formula; space group; system; observed; method; remark; calculated bandgap energy [eV]
K2AgCl; Cmcm; +2.25% shear strain between [001] and [100]; -; GGA-PBEsol; -; 0.0
Fe2InSi; P4/mmm; AFM, alternating (100) planes; -; vdW-DF-cx; -; 0.0
Mo2GaC MAX phase; P63/mmc; +1.5% uniaxial strain along [11-20]; unstrained Mo2GaC (P63/mmc): band gap 0 eV (a metal, no gap); TM; -; 0.0
HfW2Se8; P-3m1; -; -; HSE06+D3(BJ); -; 0.9
InAl4PSb4; R3m; on the lattice of GaAl4PSb4; -; HSE; -; 0.4
InGaF6; R-3; -; -; GW (G0W0 from r²SCAN); -; 8.5
AgAl7; Fm-3m; -; -; N12; -; 0.0
C12H4I4O2S4; P-1; at 4 GPa; -; r²SCAN+rVV10; -; 0.0
Gd6CoTe2; P-62m; -2% uniaxial deformation along [0001]; -; HSE; doubtful; 0.0
ZrHfSe2Te2; P2/m; -1.5% uniaxial deformation along [100]; -; vdW-DF3-opt1; -; 0.0
Br; Cmce; -; -; evGW0@r²SCAN; -; 3.7
Sn2ZrS6; -; sheet; -; GGA-PBEsol; -; 0.9
Ti3MoPd2; P-3m1; at 4 GPa; -; r²SCAN; -; 0.0
Hf2Al2C3; C2/m; -; -; vdW-DF3-opt1; -; 0.0
Hg2Cd2SeTe3; P3m1; -; -; PBE0; -; 0.9
Ba2AuP; R3m; -; -; HSE; -; 1.4
Ba2DyBiO6; Fm-3m; at 2 GPa; -; GGA-PBEsol; -; 0.0
Ca4Cu8SiGeAs6; I-42m; -; -; HSE; -; 0.0
Nb2Se5; Pmma; -; -; GGA-PBEsol; -; 0.0
Ru2Ge3; R-3c; (10-10) biaxial strain, ε = +0.5%; unstrained Ru2Ge3 (tetragonal (high-temperature), P-4c2): band gap 0.34 eV (high-temperature phase, from resistivity, resistivity vs temperature); HSE; -; 0.9
Bi2STeH2; P-3m1; -; -; HSE03; -; 0.0
Al5PSb4; R3m; (0001) biaxial strain, ε = +0.5%; -; r²SCAN+rVV10; -; 0.6
hcp Kr; -; at 1.5 GPa; Kr (solid) at ambient pressure: band gap 11.6 eV (direct); rVV10; -; 6.9
V2IrRh; Cmmm; +3.6% shear strain between [100] and [001]; -; HISS; -; 0.0
MgCd4S3Te2; R3m; -; -; GGA-PBEsol; doubtful: the gap is so narrow that the bands may be crossed or inverted; 0.1
CaSnS3; Cmcm; -; CaSnS3 (orthorhombic, Pnma): band gap 1.72 eV (film); HSE12+SOC; -; 1.7
Y4CNS2; P2/m; -; -; r²SCAN; -; 0.0
Rh6PdCu; C2/m; -; -; HISS; -; 0.0
MgZn2InGaO6; Pm; (001) biaxial strain, ε = +1.5%; -; AM05; -; 1.1
AgIn2AsS2; I-4m2; -; -; r²SCAN; -; 0.2
NbCu7; Fm-3m; (001) biaxial strain, ε = +1.6%; -; PBEsol+DMFT; -; 0.0
Ru2FeAl; Fm-3m; +0.8% biaxial strain in the (110) plane; -; HSE; not the ground state; 0.0